Task: estimate the PBEsol result for LiKS [P6₃/mmc, No. 194] (remark: doubtful).
Answer: unit-cell edge length c 8.795 Å

In experiments on unstrained Zn3P2 (D5_9, P42/nmc), a = 8.089, c = 11.407 Å. In experiments on unstrained Zn3P2 (P42/nmc), the density is 4.54 g/cm³ (300 K, X-ray).
Q: What does PBEsol give for alpha-Zn3P2 [P42/nmc] (-3% biaxial strain in the (100) plane)?
A: The unit-cell edge length c is 10.89 Å, the crystallographic density Dx is 4.968 g/cm³, the mean nearest-neighbor separation is 2.319 Å, the distance from phosphorus to the closest atom in its first coordination shell is 2.281 Å, the maximum distance from P to its first-shell neighbors is 2.529 Å and the strain perpendicular to the (100) plane is 2.352 %.

Task: estimate the r2SCAN result for Li2Sr6SbAsO12 [R-3] (+1.6% biaxial strain in the (11-20) plane).
Answer: unit-cell edge length c 11.24 Å, crystallographic density Dx 5.057 g/cm³, mean nearest-neighbor separation 2.101 Å, distance from arsenic to the closest atom in its first coordination shell 1.873 Å, maximum distance from As to its first-shell neighbors 1.879 Å and strain perpendicular to the (112̄0) plane -0.994 %

As measured, unstrained NiMg2 (NiMg2 type, P6222) has a density of 3.46 g/cm³. As measured, unstrained NiMg2 (P6222) has a = 5.205, c = 13.236 Å (diffraction).
Task: estimate the PBEsol result for hexagonal NiMg₂ (-0.75% (101̄0) biaxial strain).
Answer: unit-cell edge length c 12.97 Å, crystallographic density Dx 3.610 g/cm³, mean nearest-neighbor separation 2.607 Å, distance from nickel to the closest atom in its first coordination shell 2.551 Å, maximum distance from Ni to its first-shell neighbors 2.659 Å and strain perpendicular to the (101̄0) plane 0.493 %